BiCdSe2Br (Pnma): theory against experiment

### Volume
| source | value | notes |
|---|---|---|
| r2SCAN+rVV10 | 27.06 Å³/atom | calculated |
| PBE | 28.7 Å³/atom | calculated |
| HSE06+D3 | 25.96 Å³/atom | calculated |
| expt. | 27.14 Å³/atom | 293 K, diffraction |